{"formula": "silica", "sg": "No. 141", "case": "+4.5% biaxial strain parallel to (100)", "experimental value": "unstrained SiO2 (P3221): volume 12.56 Å³/atom (298 K, diffraction)", "xc": "DFT (PBEsol)", "cell volume per atom [Å^3/atom]": 9.2}
{"formula": "ScGaN2", "sg": "No. 156", "case": "in the AlGaN2 lattice", "xc": "DFT (PBE)", "wavenumber of the lowest-lying optical phonon at the Brillouin zone centre (negative if imaginary) [cm-1]": 116.8, "mean high-frequency relative permittivity": 6.293, "directionally averaged long-wavelength refractive index": 2.509, "birefringence n_∥ − n_⊥ relative to the optic axis": -0.024}
{"formula": "In5GaP2Sb4", "sg": "No. 8", "case": "-2% biaxial strain parallel to (001)", "xc": "RPBE", "calculated band gap [eV]": 0.00}
{"formula": "Zn3P2", "sg": "Pn-3m", "experimental value": "Zn3P2 (P42/nmc): formation enthalpy -38 kcal/mol (298 K)", "xc": "DFT (r2SCAN)", "formation energy from the elements [eV per atom]": -0.08}
{"formula": "Ba2ZrTiO6", "sg": "Pmm2", "xc": "SevenNet-l3i5+D3(BJ) (machine-learned potential)", "formation energy from the elements [eV per atom]": -3.24}
{"formula": "CsKFe4As4", "sg": "Cmmm", "case": "-1.5% uniaxial strain along [100]", "xc": "DFT (PBE)", "maximum first-shell Fe–neighbour separation r_max [angstrom]": 2.343, "mean ε_trans [%]": 0.407}
{"formula": "Na2CuSbO4", "sg": "P-6m2", "xc": "DFT (PBE)", "formation energy from the elements [eV per atom]": -1.02}
{"formula": "BaIn2", "sg": "No. 129", "case": "-4.5% strain along the [110] axis, no transverse cell relaxation", "xc": "DFT (PBEsol)", "E_strained − E_unstrained [meV/atom]": 13.40, "applied uniaxial stress (σ > 0 for tension) [GPa]": -3.031}
{"formula": "KLaTi2O6", "sg": "No. 123", "xc": "DFT (PBEsol)", "density [g/cm^3]": 5.200, "⟨d_NN⟩ [angstrom]": 2.100}
{"formula": "hexagonal pentamolybdenum trisilicide", "xc": "DFT (PBEsol)", "remark": "doubtful: the average over energy may be far from the value at the Fermi level itself, and can even change the other way", "mean density of states in a window of roughly ±0.4 eV centred on E_F [states/eV per atom]": 0.826}
{"formula": "Tl3AsS3", "sg": "R3m", "case": "+2.25% shear strain between [0001] and [11-20]", "xc": "B3LYP", "calculated band gap [eV]": 1.86}
{"formula": "ScInN2", "sg": "No. 123", "case": "-1% uniaxial strain parallel to [100]", "xc": "PET-MAD-S 1.6 (machine-learned potential)", "cell volume per atom [Å^3/atom]": 11.9}
{"formula": "KCdI3", "sg": "No. 221", "case": "6 GPa", "xc": "WC", "calculated band gap [eV]": 0.00}
{"formula": "c-boron nitride", "case": "+2% biaxial strain parallel to (001)", "experimental value": "unstrained BN (F-43m): highest zone-centre phonon 1054 cm⁻¹", "xc": "PBE+D4", "remark": "without LO-TO splitting", "maximum zone-center phonon frequency (no LO-TO splitting) [cm-1]": 1019}
{"formula": "CdZnSe2", "sg": "R3m", "xc": "Stillinger-Weber (force field)", "cell volume per atom [Å^3/atom]": 25.1}
{"formula": "YGa2N3", "sg": "Cm", "xc": "DFT (PBE)", "electron band mass [m_0]": 0.15}